Computed values

Task: estimate the revPBE result for Pt3Cd3Sn2 [Pmm2].
Answer: density of states within about 0.2 eV of the Fermi energy 0.368 states/eV per atom

Q: What does GGA-PBEsol give for moncheite (platinum ditelluride)?
A: The density of states within about 0.2 eV of the Fermi energy is 0.423 states/eV per atom.

Task: estimate the MS2 result for SbNbBi2F2 [P-6m2].
Answer: density of states within about 0.2 eV of the Fermi energy 0.433 states/eV per atom

Q: What does GGA-PBE give for tungsten [Fm-3m]?
A: The density of states within about 0.2 eV of the Fermi energy is 1.293 states/eV per atom and the average band velocity magnitude at EF is 4.702 10⁵ m/s.

Task: estimate the DFT-LDA result for InSbNAs [P3m1] (with the lattice vectors of InGaNAs).
Answer: density of states within about 0.2 eV of the Fermi energy 0.351 states/eV per atom

Task: estimate the GGA-PBEsol result for Mn6GaAl [Cmmm] (biaxial ε∥ = +2.4%, (001) plane).
Answer: density of states within about 0.2 eV of the Fermi energy 0.891 states/eV per atom, spin polarization near EF -51.33 %, highest spin moment of any atom 2.658 Bohr magnetons and average in-plane normal stress (+ tensile, − compressive) 6.943 GPa

Q: What does GGA-PBEsol give for InAl5 [C2/m] (+3% strain applied along the [001] axis)?
A: The density of states within about 0.2 eV of the Fermi energy is 0.417 states/eV per atom, the energy difference ΔE with respect to the unstrained lattice is 0.691 meV per atom and the applied uniaxial stress (σ > 0 for tension) is 0.847 GPa.

Q: What does revPBE give for Cu5In [P-6m2]?
A: The density of states within about 0.2 eV of the Fermi energy is 0.265 states/eV per atom.

Task: estimate the DFT-LDA result for Ru2CoNi [Fm-3m] (under an applied pressure of 6 GPa).
Answer: density of states within about 0.2 eV of the Fermi energy 1.545 states/eV per atom, spin polarization near EF -45.83 % and highest spin moment of any atom 1.114 Bohr magnetons

Task: estimate the MS2 result for TiTaW [Imma] (-3.6% strain applied along the [001] axis).
Answer: density of states within about 0.2 eV of the Fermi energy 0.887 states/eV per atom

Task: estimate the GGA-PBEsol result for PbB2CGe [Ima2] (under an applied pressure of 12 GPa).
Answer: density of states within about 0.2 eV of the Fermi energy 0.148 states/eV per atom

Q: What does GGA-PBEsol give for ZrNiCu [P-62m] (+1.5% strain applied along the [1-100] axis)?
A: The density of states within about 0.2 eV of the Fermi energy is 0.707 states/eV per atom and the energy difference ΔE with respect to the unstrained lattice is 0.764 meV per atom.

Task: estimate the GGA-PBEsol result for Hf2SeTe3 [Pm] (remark: doubtful).
Answer: density of states within about 0.2 eV of the Fermi energy 0.226 states/eV per atom

Task: estimate the rev-vdW-DF2 result for Ag2CuSn [Fm-3m].
Answer: density of states within about 0.2 eV of the Fermi energy 0.228 states/eV per atom and average band velocity magnitude at EF 11.41 10⁵ m/s

Task: estimate the revPBE result for lanthanum titanium trioxide [P3m1].
Answer: density of states within about 0.2 eV of the Fermi energy 0.450 states/eV per atom, spin polarization near EF 98.89 % and highest spin moment of any atom 0.763 Bohr magnetons
Experiment gives LaTiO3 (Pnma) an ordered moment of 0.45 μB (for Ti, 10 K, G-type antiferromagnet, powder neutron diffraction).

Task: estimate the GGA-PBE result for Hf4PtCd [C2/m].
Answer: density of states within about 0.2 eV of the Fermi energy 0.605 states/eV per atom

Q: What does MS2 give for NbMoRu2 [P4/mmm] (+1.5% biaxial (100) strain at constant perpendicular cell length)?
A: The density of states within about 0.2 eV of the Fermi energy is 1.103 states/eV per atom, the energy difference ΔE with respect to the unstrained lattice is 12.87 meV per atom and the average in-plane normal stress (+ tensile, − compressive) is 8.841 GPa.

Task: estimate the r2SCAN+rVV10 result for MoNb2CN2 [P3m1].
Answer: density of states within about 0.2 eV of the Fermi energy 0.481 states/eV per atom

Q: What does GGA-PBEsol give for CdAuAlSe4 [R3m]?
A: The density of states within about 0.2 eV of the Fermi energy is 0.361 states/eV per atom.

Q: What does TPSS give for Co3In2Bi2 [C2/m]?
A: The density of states within about 0.2 eV of the Fermi energy is 0.712 states/eV per atom, the spin polarization near EF is -27.84 % and the highest spin moment of any atom is 1.461 Bohr magnetons.

Q: What does GGA-PBE give for MnBi [P63/mmc] (-2.25% biaxial strain in the (11-20) plane, other dimensions held)?
A: The density of states within about 0.2 eV of the Fermi energy is 0.471 states/eV per atom, the average band velocity magnitude at EF is 5.391 10⁵ m/s, the spin polarization near EF is -1.27 % and the highest spin moment of any atom is 3.577 Bohr magnetons.
As measured, MnBi (P63/mmc) has an ordered moment of 3.9 μB (for Mn, at 5 K, by neutron diffraction, on a single crystal).

Task: estimate the GGA-PBEsol result for SrCaPI [P4/mmm].
Answer: density of states within about 0.2 eV of the Fermi energy 0.142 states/eV per atom, Hill-averaged shear modulus GH 23.59 GPa, isotropic Young's modulus in the Voigt–Reuss–Hill (VRH) scheme 59.02 GPa, stiffness matrix element C11 61.92 GPa, stiffness matrix element C12 34.05 GPa and stiffness matrix element C13 10.73 GPa

Q: What does SCAN give for Zr2N [P42/mnm] (+2.4% strain applied along the [001] axis)?
A: The density of states within about 0.2 eV of the Fermi energy is 0.473 states/eV per atom.

Task: estimate the GGA-PBE result for TaVGe2 [R-3m] (remark: not the ground state).
Answer: density of states within about 0.2 eV of the Fermi energy 1.058 states/eV per atom, average band velocity magnitude at EF 2.256 10⁵ m/s, spin polarization near EF 37.09 % and highest spin moment of any atom 1.034 Bohr magnetons

Task: estimate the GGA-PBE result for SnSi3C2Ge2 [Pmm2].
Answer: density of states within about 0.2 eV of the Fermi energy 0.219 states/eV per atom

Task: estimate the r²SCAN result for PtCu3 [C2/m] (biaxial ε∥ = -2.25%, (100) plane).
Answer: density of states within about 0.2 eV of the Fermi energy 0.356 states/eV per atom, average band velocity magnitude at EF 6.898 10⁵ m/s, energy difference ΔE with respect to the unstrained lattice 14.96 meV per atom and average in-plane normal stress (+ tensile, − compressive) -8.610 GPa

Q: What does vdW-DF-C09 give for W3Mo [R-3m]?
A: The density of states within about 0.2 eV of the Fermi energy is 0.496 states/eV per atom and the average band velocity magnitude at EF is 7.837 10⁵ m/s.

Task: estimate the GGA-PBEsol result for CuAl [P-6m2].
Answer: density of states within about 0.2 eV of the Fermi energy 0.242 states/eV per atom and average band velocity magnitude at EF 8.508 10⁵ m/s

Task: estimate the DFT-LDA result for D019 YAl3 [P63/mmc] (remark: doubtful).
Answer: density of states within about 0.2 eV of the Fermi energy 0.346 states/eV per atom

Task: estimate the GGA-PBEsol result for Pt4TiSi3 [Pm] (-2.4% biaxial strain in the (010) plane, other dimensions held).
Answer: density of states within about 0.2 eV of the Fermi energy 0.347 states/eV per atom and average in-plane normal stress (+ tensile, − compressive) -9.404 GPa

Task: estimate the GGA-PBE result for HfMoTiN3 [Imm2] (biaxial ε∥ = +1%, (001) plane).
Answer: density of states within about 0.2 eV of the Fermi energy 0.419 states/eV per atom, energy difference ΔE with respect to the unstrained lattice 3.096 meV per atom and average in-plane normal stress (+ tensile, − compressive) 4.791 GPa

Task: estimate the r²SCAN result for a sheet of HgGaSSe (+2% biaxial strain in its plane).
Answer: density of states within about 0.2 eV of the Fermi energy 0.449 states/eV per atom